ScNbO4 (P-4m2) was studied in r2SCAN meta-GGA, where its computed smallest direct gap equals 2.586 eV. In the lab, ScNbO4 (P2/c) shows an optical gap of 4.8 eV (from a fit with excitons, not a Tauc plot, at room temperature, by diffuse reflectance, on a powder).
TlCl (Pm3̄m) was studied in HSE03, where its computed smallest direct gap equals 2.796 eV. In experiments on it, the smallest direct gap is 3.42 eV.
Ga₃AlN₂P₂ (Cm) was studied in r2SCAN meta-GGA, where its computed smallest direct gap equals 0.803 eV.
AgCuHgI4 (P222) (+0.8% biaxial strain in the (100) plane) was studied in PBE0, where its computed smallest direct gap equals 1.725 eV.
Within DFT-LDA, GeSi3O8 (Immm) (+1.5% biaxial strain in the (001) plane, other dimensions held) is found to have a computed smallest direct gap of 3.423 eV.
Within DFT (PBE), Cd6Hg2MgZnTe10 (Pm) (+1% biaxial strain in the (001) plane) is found to have a computed smallest direct gap of 0.257 eV.
Ge₃Si₁₁ (Imm2) (at 3 gigapascals) was studied in DFT (PBE), where its computed smallest direct gap equals 0.462 eV.
Ag₂GaAlO₄ (P3̄m1) was studied in SCAN, where its computed smallest direct gap equals 2.764 eV.
Within HSE06@PBE, cubic BaZrO3 (Pm-3m) (at 8 GPa, started as P4mm) is found to have a computed smallest direct gap of 5.344 eV. In experiments on BaZrO3 (cubic perovskite, Pm-3m) at ambient pressure, the smallest direct gap is 4.86 eV (UV-visible transmittance).
Within PBE+D3(BJ), CdSe (P63/mmc) is found to have a computed smallest direct gap of 0.442 eV. Experiment gives CdSe (P63mc) a band gap of 1.73 eV (bulk).
Within HSE06@PBE, CaBaHfZrO₆ (Pm) (uniaxially strained by +1% along [100]) is found to have a computed smallest direct gap of 5.587 eV.
Sc₂NBr₃ (Ibam) (at 3 gigapascals) was studied in r2SCAN meta-GGA, where its computed smallest direct gap equals 2.240 eV.